Computed values

zincite (ZnO), +2.25% uniaxial strain along [0001]
functional: WC
volume: 12.0 Å³/atom
measured: unstrained ZnO (P63mc): volume 11.90 Å³/atom (293 K, diffraction)